Calculated properties

Within LDA, Ga4Al3As7 (No. 146) (remark: doubtful: the result may owe much to the strain of another method's geometry) is found to have a directionally averaged hole effective mass (harmonic mean) of 0.134 m0.
Within HSE06+D3, WCl3Br (No. 12) (P = 2 GPa) is found to have a volume per atom of 23.1 Å3/atom.
Within PBE+U, TaRuMn2O8 (Imm2) is found to have a theoretical Eg sampled on the k-grid (possibly larger than the full-zone gap, set to 0 when less than 0.1 eV) of 0.37 eV.
Within HSE06, Sr2ScIn3O8 (No. 166) is found to have a theoretical Eg (direct) of 3.554 eV.
Ba4Ti3O10 (I4/mmm) (on the lattice of Ba4Ge3O10) was studied in HSE06, where its theoretical Eg (direct) equals 3.384 eV.
In5N4P (No. 160) was studied in PET-MAD-S 1.6 (machine-learned potential) (remark: without LO-TO splitting), where its highest phonon wavenumber at q = 0 (without LO–TO splitting) equals 579 1/cm.
Mg2GaAl2 (P2/m) was studied in HSEsol+SOC, where its DOS near EF (about ±0.2 eV) equals 0.346 states/eV per atom.
Within HSE06, Rb2Li2ZrTe4 (No. 21) is found to have an electron effective mass m* of 0.97 m0.
Within SevenNet-0 (machine-learned potential), FeMnAl2 (No. 123) is found to have an elastic tensor component C44 of 118.6 GPa, a Voigt-Reuss-Hill Poisson ratio ν_VRH of 0.302, a longitudinal sound velocity vl (polycrystalline) of 6.518 km/s, a transverse wave speed cT in a polycrystalline solid of 3.470 km/s and a Debye temperature from elastic constants of 502.1 K.
Cs4SnO4 (C2/m) was studied in LDA, where its theoretical band gap equals 1.17 eV.
Within PET-OMat-S (machine-learned potential), Mg2CdZn2Se5 (No. 119) (remark: without LO-TO splitting) is found to have a highest phonon wavenumber at q = 0 (without LO–TO splitting) of 321 1/cm.
In2Ga3P5 (No. 8) ([010] axis strained uniaxially by -1.2%) was studied in HSE06 (remark: doubtful: the k-mesh, or the interpolation on it, may be too coarse), where its theoretical band gap equals 2.02 eV. When Ga0.6In0.4P (alloy, F-43m) is measured, the optical gap is 1.85 eV (approximate, 3.5-4 nm film made by ion implantation on GaP(111), optical absorption).
Within PBEsol, Y3Fe3Sn (Cmcm) is found to have a DOS near EF (about ±0.4 eV) of 1.099 states/eV per atom, a spin polarisation near the Fermi level of -15.71 %, a shear modulus (VRH average) of 40.11 GPa, an E_VRH of 105.0 GPa, a highest spin magnetic moment among all atomic sites of 0.620 μ_B and a Voigt-Reuss-Hill Poisson ratio ν_VRH of 0.309.
HfSiC2 (No. 160) (using the TiSiC2 cell parameters) was studied in PBEsol, where its theoretical Eg (direct) equals 0.742 eV.
MnCo2Zn (No. 166) was studied in r²SCAN (remark: not the ground state; doubtful), where its magnetic moment per atom equals 0.00 μB per atom.
beta-InSe was studied in HSE06+D3, where its theoretical Eg (direct) equals 1.275 eV. When it is measured, the band gap is 1.34 eV (as the energy of the lowest free exciton, at 17 K, by optical absorption, on a single crystal).
Hf2C (No. 164) (using the Nb2C cell parameters) was studied in PBEsol, where its DOS near EF (about ±0.2 eV) equals 0.525 states/eV per atom and its average band velocity magnitude at EF equals 3.496 10⁵ m/s.
Within r²SCAN, Li2MgCdSb2 (No. 115) (using the Li2MgCdBi2 cell parameters) is found to have a K0 of 30 GPa.
Pt2Al (No. 51) was studied in HSE12s, where its theoretical band gap equals 0.00 eV.
Within PBEsol, Sb2O2Te (No. 139) is found to have an E_form of -0.83 eV/atom.
Within RPA@r2SCAN, B2 YSb is found to have an E_form of -0.94 eV/atom. Measurements on YSb (NaCl type, Fm-3m) find a formation enthalpy of -50 kcal/mol, or -1.08 eV/atom.
Ag8CuSn3 (No. 156) (P = 1 GPa) was studied in r2SCAN+D3(BJ), where its volume per atom equals 18.6 Å3/atom.
Ti5Al2C3 MAX phase (biaxial ε∥ = -1%, (11-20) plane) was studied in r²SCAN, where its lattice constant a equals 3.044 Å, its c lattice constant equals 48.04 Å, its D_calc equals 4.226 g/cm3, its average nearest-neighbor distance ⟨dNN⟩ equals 2.238 Å, its shortest Ti–X distance (X in the first shell) equals 2.056 Å and its longest Ti bond length in the first coordination shell equals 2.189 Å. As measured, unstrained Ti5Al2C3 (R-3m) has a = 3.064, c = 48.23 Å (powder, X-ray diffraction).
Pd3Pt2Fe3 (No. 166) was studied in EAM (force field) (remark: not the ground state), where its K0 equals 195 GPa.